DFT results

L11 NiCu (R-3m) was studied in DFT (LDA), where its mean atomic volume equals 10.4 Å^3/atom.

NaCl-type ScSb was studied in DFT-PBE, where its mean atomic volume equals 25.7 Å^3/atom. As measured, ScSb (Fm-3m) has a volume of 24.87 Å³/atom (diffraction).

Au2SnIn (P3m1) was studied in DFT (LDA), where its mean atomic volume equals 22.5 Å^3/atom.

B2 CsCl was studied in DFT-PBEsol, where its mean atomic volume equals 33.5 Å^3/atom. Experiment gives it a volume of 35.04 Å³/atom (diffraction).

Within AM05, Sc4CuAu3 (Im-3m) is found to have a mean atomic volume of 18.2 Å^3/atom.

Within PET-OMAD-S (machine-learned potential), Cu3Sb (Fm-3m) is found to have a mean atomic volume of 14.4 Å^3/atom.

Within DFT-PBEsol, TaMo (P4/nmm) (4 + 4 superlattice) is found to have a mean atomic volume of 16.4 Å^3/atom.

B1 HfN was studied in DFT-r2SCAN, where its mean atomic volume equals 11.5 Å^3/atom. As measured, it has a volume of 11.53 Å³/atom (diffraction).

rocksalt BN was studied in revPBE+D3(BJ), where its mean atomic volume equals 5.2 Å^3/atom. Measurements on BN (F-43m) find a volume of 5.91 Å³/atom (diffraction).

Within DFT-PBEsol, TaLuS2 (P-6m2) is found to have a mean atomic volume of 20.2 Å^3/atom.

Ru3Ni (P-6m2) was studied in DFT-r2SCAN, where its mean atomic volume equals 12.9 Å^3/atom.

Within PET-MAD-S 1.6 (machine-learned potential), Ga2AlN3 (I-4m2) is found to have a mean atomic volume of 11.1 Å^3/atom.

NaPCO (R3m) was studied in DFT-PBEsol, where its mean atomic volume equals 20.7 Å^3/atom.

Within DFT-PBE, LaYO3 (P3m1) (at 3 GPa) is found to have a mean atomic volume of 15.0 Å^3/atom.

Within DFT-PBEsol, HfZn3 (Fm-3m) is found to have a mean atomic volume of 15.5 Å^3/atom.

Within DFT-PBEsol, RhAl3 (Pm-3m) is found to have a mean atomic volume of 14.2 Å^3/atom.

Within DFT (LDA), BaZn2Si2 (I4/mmm) is found to have a mean atomic volume of 19.2 Å^3/atom.

Within DFT-r2SCAN, TaNbP2 (P-6m2) is found to have a mean atomic volume of 15.9 Å^3/atom.

Within PET-MAD-S 1.6+D3(BJ) (machine-learned potential), 1T-SnS2 is found to have a mean atomic volume of 22.9 Å^3/atom.

L10 PdAu (P4/mmm) was studied in DFT (LDA), where its mean atomic volume equals 15.3 Å^3/atom.

Within LAK, BeTe (F-43m) (at 4 GPa) is found to have a mean atomic volume of 22.0 Å^3/atom.

Within PET-MAD-S 1.6 (machine-learned potential), CsCl-type TiAl is found to have a mean atomic volume of 15.9 Å^3/atom.

Within PET-MAD-S 1.6 (machine-learned potential), B3 AlP (at 8 GPa) is found to have a mean atomic volume of 18.9 Å^3/atom.

Within PET-OMat-S (machine-learned potential), A15 Nb3Ga is found to have a mean atomic volume of 17.5 Å^3/atom. In the lab, it shows a volume of 17.21 Å³/atom (diffraction).